[rev-vdW-DF2] FeZnTe2 [#115]: cell volume per atom = 24.9 Å3/atom
[PBEsol] beta-quartz SiO2, -2.4% biaxial strain parallel to (0001): cell volume per atom = 13.5 Å3/atom [experiment: unstrained SiO2 (P6222): volume 13.23 Å³/atom (diffraction)]
[optB88-vdW] In3GaTeSe3 [#156], under +2.25% shear between [11-20] and [1-100]: energy relative to the unstrained structure = 0.997 meV per atom, shear stress σs = 0.455 GPa
[LDA] Hf4ZrS10, two-dimensional structure, uniaxially strained in-plane by +2%, normal to a shortest lattice vector: electron affinity (EA) = 5.44 eV
[PBE] La2YLuO6 [P21/c], +3% biaxial strain in the (001) plane, other dimensions held: average nearest-neighbour interatomic distance = 2.296 angstrom, min. O–1NN distance = 2.253 angstrom, longest center-to-vertex distance in the O coordination polyhedron = 2.614 angstrom
[PBEsol] HfZr2N3 [P-3m1]: average DOS within approximately ±0.2 eV of the Fermi level = 0.301 states/eV per atom, VRH shear modulus G = 165.8 GPa, Hill Young's modulus EH = 414.3 GPa, C11 = 485.4 GPa, C12 = 151.5 GPa, C13 = 191.4 GPa
[MACE-MPA-0 (machine-learned potential)] Li6HgCl8 [#225]: cell volume per atom = 19.3 Å3/atom
[PET-MAD-S 1.6 (machine-learned potential)] fluorite ThO2, under +5.4% shear between [001] and [110]: energy relative to the unstrained structure = 7.339 meV per atom, shear stress σs = 2.731 GPa